{"formula": "LaGa2Al4", "sg": "Cmmm", "xc": "TM", "formation energy from the elements [eV atom⁻¹]": -0.31}
{"formula": "AcLaTl2Se3S", "sg": "Pm, monoclinic", "xc": "MACE-MPA-0 (machine-learned potential)", "cell volume per atom [Å3/atom]": 33.5}
{"formula": "Ni6BSn2", "sg": "Fm-3m, cubic", "xc": "DFT-PBEsol", "DOS within ~0.2 eV of EF [states/eV per atom]": 0.661, "polycrystalline shear modulus in the Voigt-Reuss-Hill approximation [GPa]": 50.88, "VRH-averaged elastic modulus E [GPa]": 140.1, "elastic stiffness constant C11 [GPa]": 259.4, "elastic stiffness constant C12 [GPa]": 153.8, "elastic stiffness constant C44 [GPa]": 49.63}
{"formula": "RbTaO3", "sg": "Pm-3m", "experiment": "RbTaO3 (C2/m): volume 16.53 Å³/atom (diffraction)", "xc": "SOGGA", "cell volume per atom [Å3/atom]": 13.0}